Computed values

- calcite-type GaBO3: HSE06 (remark: without LO-TO splitting) highest Γ-point phonon frequency 1271 1/cm
- antifluorite Li2Te (111), against: InP: r²SCAN+rVV10 semi-local DFT ionization potential (IP) 4.63 eV, semilocal EA 1.77 eV
- monoclinic Lu2BeSiO6 [P21/c, No. 14]: r2SCAN D_calc 8.72 g/cm^3, energy relative to competing phases 217 meV atom⁻¹, cohesive energy (E_coh) 6.69 eV/atom
- tetragonal Ca3Ni2Ge2Se3 [I4/mmm, No. 139]: r²SCAN+rVV10 bulk modulus B 59 GPa
- monoclinic TeSe2 [C2, No. 5]: r²SCAN+rVV10 hydrogenic donor binding energy 5.5 meV, hydrogenic donor radius 66.8 Å, static permittivity εs in the screened Coulomb potential of a point charge 19.5
- Zr18O4N17 [C2/m], (001) surface: PBEsol surface energy per unit area 0.2 J m-2
- monoclinic B2SO6 [P21/c, No. 14]: r2SCAN D_calc 2.43 g/cm^3, energy relative to competing phases 32 meV atom⁻¹, cohesive energy (E_coh) 5.52 eV/atom
- hexagonal LaTa7O19 [P-6c2, No. 188]: HSE06 calculated electronic band gap 4.7 eV
- rhombohedral SrZnHf2O6 [R-3, No. 148]: r2SCAN magnetic moment per atom 0.0 Bohr magnetons per atom
- tetragonal YOI [P4/nmm, No. 129]: r²SCAN+U ΔSCF Stokes shift of the Ce³⁺ emission 0.16 eV
- monoclinic NiRh3O8 [P2, No. 3], neutral O vacancy defect, O-rich: r2SCAN E_f 2.2 eV
- orthorhombic Co2IrPd4 [Amm2, No. 38]: r2SCAN magnetic moment per atom 0.9 Bohr magnetons per atom
- rhombohedral Cs3BSe3 [R-3c, No. 167]: r2SCAN magnetic moment per atom 0.0 Bohr magnetons per atom
- monoclinic Sc4NbC4 (100) [C2/m, No. 12]: r2SCAN surface energy per unit area 1.3 J m-2
- orthorhombic MgBeH4 [Pnma, No. 62]: HSE06 calculated electronic band gap 5.0 eV
- half-Heusler MnIrSb, elements: metals: r2SCAN minimum swap energy ΔE_swap over pairs of unlike atoms 1.56 eV
- Zn4O(AsO4)2 [P21/c]: r2SCAN D_calc 5.15 g/cm^3, energy relative to competing phases 0 meV atom⁻¹, cohesive energy (E_coh) 4.02 eV/atom
- Na2SrO2 [P-3m1], (0001) surface: r²SCAN+rVV10 semilocal EA -0.59 eV, semi-local DFT ionization potential (IP) 2.80 eV
- NiAs-type IrSn: r2SCAN D_calc 13.28 g/cm^3, energy relative to competing phases -19 meV atom⁻¹, cohesive energy (E_coh) 5.41 eV/atom, total density of states (TDOS) at EF 0.37 per eV per atom
- Rb2PdH4 [P42/mnm]: r2SCAN D_calc 3.17 g/cm^3, energy relative to competing phases -33 meV atom⁻¹, cohesive energy (E_coh) 2.48 eV/atom
- monoclinic MgCo4ZnB4 [P2/c, No. 13]: r2SCAN bulk modulus B 144 GPa
- orthorhombic LiCaAs [Pnma, No. 62]: HSE06 calculated electronic band gap 1.8 eV
- monoclinic VSbO4 [C2/c, No. 15]: the RPA on parting layers (on PBEsol's orbitals, with r²SCAN+D4's spacing and relaxation) RPA exfoliation energy 30.1 meV Å⁻²
- tetragonal LaOF: PBEsol ΔSCF, scaled to measurement estimated energy of the first Ce³⁺ 4f–5d absorption band 3.62 eV
- tetragonal NbIr8 [I4/mmm, No. 139]: r2SCAN shear elastic modulus 216 GPa, tensile modulus 539 GPa
- monoclinic Ti2V2C3 (31-1) [C2/m, No. 12]: r2SCAN vacuum work function 4.1 eV
- LiCr4N5 [I4/m], (001) surface, slab: large: RPBE RPBE adsorption energy of H -0.28 eV, RPBE adsorption energy of Cl -0.68 eV, RPBE adsorption energy of H relative to that of Cl 0.40 eV
- triclinic AgCu5Ge5BO18 [P1, No. 1]: r²SCAN+U magnetic moment per atom 0.0 Bohr magnetons per atom
- orthorhombic RbV4O10 [Immm, No. 71]: r2SCAN E_f -2.5 eV/atom
- orthorhombic HfTe6 [Cmcm, No. 63]: r²SCAN+D4 magnetic moment per atom 0.0 Bohr magnetons per atom
- monoclinic Ba24Sb7(BO3)8Cl [Cm, No. 8]: HSEsol calculated Eg (with SOC) 0.64 eV, D_calc 5.00 g/cm^3, energy relative to competing phases 27 meV atom⁻¹
- monoclinic Cs3GeTe3 [C2/c, No. 15], no spin: r²SCAN+rVV10 D_calc 4.65 g/cm^3, cohesive energy (E_coh) 3.00 eV/atom